First-principles data

Task: estimate the GW (G₀W₀@PBE) result for AlIn2P3 (No. 119).
Answer: theoretical VBM–CBM gap 1.79 eV

Q: What does DFT-PBEsol give for ZnCdCu4Si2Se8 (Pm)?
A: The directional harmonic mean hole mass ⟨1/mh*⟩⁻¹ is 0.221 m_e.

Task: estimate the SevenNet-0 (machine-learned potential) result for Sc5Zr3Si8 (No. 5) (remark: without LO-TO splitting).
Answer: highest phonon wavenumber at q = 0 (without LO–TO splitting) 377 cm⁻¹

Task: estimate the DFT-PBE result for NiPtCoMn (No. 47) ((001) biaxial strain, ε∥ = +4.5%, ε⊥ = 0).
Answer: net magnetic moment μ 1.58 μB/atom

Task: estimate the DFT-PBE result for MoSi2-type Ti2Zn (I4/mmm).
Answer: DOS within ~0.2 eV of EF 0.999 states/eV per atom, average Fermi velocity 2.692 10⁵ m/s, arithmetic mean of the Voigt and Reuss shear moduli 47.98 GPa, Hill-averaged Young's modulus 126.0 GPa, elastic tensor component C11 177.2 GPa and elastic tensor component C12 50.33 GPa

As measured, AlLiO2 (P41212) has a formation enthalpy of -1190 kJ/mol (298 K, Kubaschewski's thermochemical tables).
Q: What does DFT (LDA) give for AlLiO2 (No. 156)?
A: The formation energy from the elements is -2.80 eV/atom.

Task: estimate the DFT-PBE result for TaNb3As2Bi2 (No. 8).
Answer: avg. NN distance at the Bi site (6 neighbors) 2.911 Å

Measurements on Rb2Se (Fm-3m) find a melting point of 733 °C (antifluorite).
Q: What does DFT-PBEsol give for antifluorite Rb2Se (No. 225)?
A: The melting point is 911.2 K.

Q: What does DFT-HSE06 give for a sheet of PtAsF (+1.5% uniaxial strain in its plane, at right angles to a shortest lattice vector)?
A: The theoretical VBM–CBM gap is 2.67 eV.

Q: What does PBEsol+D3 give for Cu3In2AlO6 (C2/m)?
A: The volume per atom is 12.3 Å3/atom.

Measurements on Li (R-3m) find a volume of 21.06 Å³/atom (20 K, diffraction).
Q: What does BLYP give for 9R Li?
A: The volume per atom is 19.5 Å3/atom.

Q: What does DFT-r2SCAN give for Mg2Cd2ZnHgTe6 (C2) (+1% biaxial strain in the (100) plane)?
A: The volume per atom is 33.8 Å3/atom.

Q: What does MACE-MPA-0 (machine-learned potential) give for SmAsO4 (No. 88) (-1.2% strain applied along the [100] axis)?
A: The volume per atom is 12.7 Å3/atom.

Q: What does DFT-r2SCAN give for a two-dimensional structure of NbTe2 (remark: doubtful)?
A: The work function is 4.75 eV.

Q: What does DFT (LDA) give for Pt3Ag (No. 221) (fixed AgAl3 cell)?
A: The DOS within ~0.2 eV of EF is 0.960 states/eV per atom.

Task: estimate the DFT-HSE06 result for AlCuSSe (No. 160) (remark: doubtful: the step to a band edge, which was taken from another method's bands, may not hold here).
Answer: theoretical minimum direct energy gap 1.378 eV

Q: What does PET-OMat-S (machine-learned potential) give for Ni2PtCoSi4 (No. 6) (remark: without LO-TO splitting)?
A: The highest phonon wavenumber at q = 0 (without LO–TO splitting) is 428 cm⁻¹.

Task: estimate the DFT-PBEsol result for GaY3P4 (No. 221).
Answer: lowest zone-center optical phonon frequency (negative if imaginary) -91.48 cm⁻¹

Q: What does GFN1-xTB (tight binding) give for a sheet of WMoSe4?
A: The theoretical minimum direct energy gap is 1.640 eV.

Task: estimate the EAM (force field) result for AlCoNi (No. 216) (remark: without LO-TO splitting).
Answer: highest phonon wavenumber at q = 0 (without LO–TO splitting) 282 cm⁻¹

Q: What does DFT-PBE give for Al2AsSb (F-43m) (-1% biaxial strain in the (001) plane)?
A: The CBM effective mass is 0.11 m_e.

Q: What does DFT-HSE06 give for layered LiCoO2 (R-3m)?
A: The theoretical minimum direct energy gap is 4.346 eV.

Task: estimate the PBE+U result for Ni3PF12 (No. 229).
Answer: formation energy from the elements -2.38 eV/atom

Q: What does PBE+D3(BJ) give for ordered MoS1.5Se0.5 (No. 164)?
A: The volume per atom is 17.9 Å3/atom.